Formula & Symmetry & Case & Functional & Remark & Result & experiment \\
\hline
Ti$_{3}$NiSi$_{4}$ & #26 & +1% equibiaxial strain in (001) & rSCAN & - & atomic volume 14 A^3/atom & - \\
anti-K2NiF4-type Ba$_{4}$Sb$_{2}$O & - & - & PBE0@PBE & - & theoretical E$_{g}$^dir 1.855 eV & - \\
SrHfO3 & P4/mbm & +0.75% uniaxial strain along [110] & r²SCAN & - & atomic volume 14 A^3/atom & - \\
Ga$_{3}$Sn & #8 & - & PBE & - & electronic DOS in a window of about ±0.2 eV centered on the Fermi energy 0.270 states/eV per atom & - \\
Sc2AlN3 & P-3m1 & P3m1 order with 33% unlike pairs & PBEsol & - & formation energy -1.8 eV/atom & - \\
InGa$_{3}$O$_{6}$ & #146 & +2.4% equibiaxial strain in (0001) & PBEsol & - & theoretical band gap 1.7 eV & (In0.25Ga0.75)2O3 (alloy): band gap 4.55 eV (PLD film) \\
MnFe$_{2}$Co$_{9}$ & #123 & - & AM05 & - & theoretical band gap 0.0 eV & - \\
TaMo$_{3}$S$_{6}$Se$_{2}$ & #6 & -2% equibiaxial strain in (001) & PBE+D3(BJ) & doubtful & electronic DOS in a window of about ±0.4 eV centered on the Fermi energy 0.276 states/eV per atom & - \\
In$_{5}$PS$_{4}$Cl$_{2}$ & #38 & - & LAK & - & direction-averaged hole mass m$_{h}$ (harmonic mean) 0.479 m₀ & - \\
Ga$_{5}$AlAs$_{6}$ & #156 & uniaxial strain ε = -1.6% along [1-100] & PBE & - & atomic volume 24 A^3/atom & - \\
HfZr$_{2}$N$_{3}$ & #164 & uniaxial strain ε = +1.2% along [11-20] & WC & - & electronic DOS in a window of about ±0.4 eV centered on the Fermi energy 0.322 states/eV per atom & - \\
ZrTi$_{3}$O$_{8}$ & #3 & uniaxial strain ε = -0.8% along [001] & MACE-MPA-0 (machine-learned potential) & - & energy difference ΔE with respect to the unstrained lattice 0.499 meV atom⁻¹; σ (uniaxial, tension positive) -1.793 GPa & - \\
Ge$_{2}$S$_{3}$Se & - & sheet & GLLB-SC & - & theoretical E$_{g}$^dir 0.829 eV & - \\
NbMoS$_{4}$ & #187 & - & rev-vdW-DF2 & - & lowest optical phonon frequency at Γ (imaginary shown as negative) 30.21 1/cm & - \\
La2TiGaO6 & P4/mmm & - & r²SCAN+D3(BJ)-ATM & doubtful & electron spin polarization in an energy window around E$_{F}$ 69.00 % & - \\
YInAl$_{2}$N$_{4}$ & #160 & - & PET-OMAD-S+D3(BJ) (machine-learned potential) & - & lowest optical phonon frequency at Γ (imaginary shown as negative) 102.0 1/cm & - \\
NbPbS$_{2}$ & #194 & - & PBE & - & formation energy -0.9 eV/atom & - \\
B1 AlN & - & - & MACE-MPA-0 (machine-learned potential) & - & K$_{0}$ 249 GPa & bulk modulus 295 GPa (powder, diamond anvil cell equation of state) \\
CoAgCuPd & P3m1 & +0.8% biaxial strain in the (0001) plane & PBEsol & - & relative change in the (0001) interplanar spacing -0.725 % & - \\
Li$_{2}$MgSi$_{2}$O$_{6}$ & #148 & under 6 GPa & PBE & - & direction-averaged hole mass m$_{h}$ (harmonic mean) 2.268 m₀ & - \\
HfO$_{2}$ & #29 & uniaxial strain ε = +0.8% along [010] & rev-vdW-DF2 & - & m$_{e}$* 2.01 m₀ & - \\
LaTi2SbO6 & Cm & at 4 GPa & PBEsol & - & longest center-to-vertex distance in the Sb coordination polyhedron 2.210 angstrom; volumetric change -3.099 % & - \\
CdZnSnO$_{4}$ & #51 & - & PBE & - & a 6.256 angstrom; b 3.298 angstrom; cell length c 9.056 angstrom; crystallographic density D$_{x}$ 6.409 g/cm^3; average distance from each atom to its closest neighbor 2.057 angstrom & - \\
P$_{2}$TaNbO$_{8}$ & #6 & - & HSE06@PBE & - & theoretical E$_{g}$^dir 3.362 eV & - \\
Ge$_{4}$Si$_{3}$ & #160 & -3.6% equibiaxial strain in (0001) & HSE06 & - & theoretical band gap 0.6 eV & - \\
Cu$_{2}$SeTe & #187 & - & r²SCAN & - & electronic DOS in a window of about ±0.2 eV centered on the Fermi energy 0.575 states/eV per atom; average Fermi velocity 6.322 10⁵ m/s & - \\
SrSi$_{2}$ & #62 & - & optB88-vdW & - & direction-averaged hole mass m$_{h}$ (harmonic mean) 0.315 m₀ & SrSi2 (P4132): hole mass 0.154 m_e (single crystal, Shubnikov-de Haas) \\
SrZrZn4Si4 & P4mm & - & LDA & - & theoretical band gap 0.0 eV & - \\
PbTiO$_{2}$S & #38 & under 8 GPa & PBE & - & atomic volume 15 A^3/atom & - \\
Al$_{2}$Ir & #140 & in the unit cell of Al$_{2}$Cu & PBEsol & - & net magnetization 0.0 Bohr magnetons per atom & - \\
GeSiO$_{4}$ & #69 & under 6 GPa & PBE+D3 & - & theoretical band gap 4.0 eV & - \\
Al4SbPAs2 & Pm & -1% biaxial strain in the (001) plane & HSE06@PBE & - & theoretical E$_{g}$^dir 1.236 eV & - \\